First-principles data

Ru₆Al₅Ga₃ in Pm, keeping the Co₆Al₅Ga₃ lattice by HSE -> density of states within about 0.4 eV of the Fermi level 0.279 states/eV per atom
K₂ScInO₄ in P6̄m2, under biaxial strain of +1% in the (0001) plane by HSE -> computed smallest direct gap 3.888 eV, energy relative to the unstrained cell 2.113 meV/atom, mean in-plane stress, positive in tension 2.620 GPa
Mn₃Pt₂PdNi₆ in Pmm2 by SevenNet-l3i5 (machine-learned potential) (remark: without LO-TO splitting) -> highest zone-center phonon frequency 256 cm⁻¹
Mo₂CAs in Pmm2 by MACE-MPA-0 (machine-learned potential) (remark: doubtful: it relaxed to a cell whose proportions differ from the given one's by over 8%) -> volume 13.3 Å³ per atom
D022 VAl3 in I4/mmm, +1% biaxial strain in the (110) plane by HSE -> computed band gap 0.00 eV
CrTa₄NbGe₆ in P2/m by r²SCAN -> density 10.16 g/cm³, mean distance to the nearest neighbour 2.578 Å, lattice constant a 6.367 Å, lattice constant b 3.699 Å, lattice constant c 9.049 Å, β of the conventional cell 90.31 °
AgCu₅ in P3̄m1 by MACE-MPA-0 (machine-learned potential) -> formation energy 0.08 eV per atom
Sb₂SSe₂ in P3̄m1 by DFT-LDA -> elastic constant C44 15.57 GPa, Poisson's ratio (Hill average) 0.305
RuAgPtNiAl₄ in Pmmm by HSE -> formation energy -0.72 eV per atom
WIr8 in I4/mmm by PET-OMat-S (machine-learned potential) -> formation energy -0.16 eV per atom
alpha-MoB2 in P6/mmm by PET-OMat-S (machine-learned potential) -> bulk modulus 281 GPa [experimental value: bulk modulus 317 GPa (powder, synchrotron XRD in a diamond anvil cell to 32.1 GPa)]
FeSeO in P2₁/c by r²SCAN -> volume 11.9 Å³ per atom
Ti₂Mn₃Au in P6₃/mmc by r²SCAN -> density of states within about 0.4 eV of the Fermi level 0.854 states/eV per atom, shear modulus (Hill average) 70.31 GPa, Young's modulus (Hill average) 189.7 GPa, elastic constant C11 330.9 GPa, elastic constant C12 188.8 GPa, elastic constant C13 144.7 GPa
Sc4CoAg3 in P4/mmm, +3.6% uniaxial strain along [001] by GGA-PBEsol -> density of states within about 0.2 eV of the Fermi level 0.888 states/eV per atom, spin polarisation near the Fermi level -2.19 %, largest spin moment on one atom 0.618 μB, magnetocrystalline anisotropy (positive for an easy axis) -0.002 meV/atom, magnetocrystalline anisotropy per volume (positive for an easy axis) -0.022 MJ/m³, orbital moment of the most magnetic element 0.036 μB
WPt₆Ti₅ in Cmmm by vdW-DF2 (remark: doubtful: it includes the strain energy of another functional's geometry) -> formation energy -0.65 eV per atom
AgAu₂Pb in Cmc2₁, under biaxial strain of -2.25% in the (100) plane by r²SCAN (remark: doubtful) -> density of states within about 0.2 eV of the Fermi level 0.379 states/eV per atom
Pt5PdCo6 in Immm by GGA-PBEsol -> volume 12.9 Å³ per atom
lanthana in Pnma, under biaxial strain of +1% in the (100) plane by r²SCAN -> lattice constant a 6.244 Å, lattice constant b 3.632 Å, lattice constant c 14.09 Å, density 6.776 g/cm³, mean distance to the nearest neighbour 2.410 Å, shortest distance from O to its first shell of neighbours 2.362 Å [experimental value: unstrained La2O3 (hexagonal, P-3m1): density 6.51 g/cm³ (X-ray)]
Sr₂AgAuBi₂ in P4̄m2, uniaxial ε_[100] = +2%, ε_⊥ = 0 by GGA-PBEsol -> density of states within about 0.2 eV of the Fermi level 0.100 states/eV per atom, energy relative to the unstrained cell 2.608 meV/atom, uniaxial stress, positive in tension 1.374 GPa
Nb₂Re₂S₅Te₃ in P3m1, under biaxial strain of +1% in the (0001) plane by r²SCAN+D3(BJ) -> volume 20.9 Å³ per atom
Y₂SiCrO₈ in I4̄ by HSE -> mean electron effective mass 2.09 electron masses
Ni₇Sb in Fm3̄m by GGA-PBEsol -> density of states within about 0.2 eV of the Fermi level 1.391 states/eV per atom, spin polarisation near the Fermi level -52.46 %, shear modulus (Hill average) 78.00 GPa, Young's modulus (Hill average) 207.9 GPa, elastic constant C11 269.1 GPa, elastic constant C12 176.4 GPa
ScAgSe₂ in P3m1 by MACE-MPA-0 (machine-learned potential) -> formation energy -1.08 eV per atom
C₃H₉ClSi in P2₁/m by HSE06+D3 -> volume 11.2 Å³ per atom [experimental value: volume 11.72 Å³/atom (157 K, diffraction)]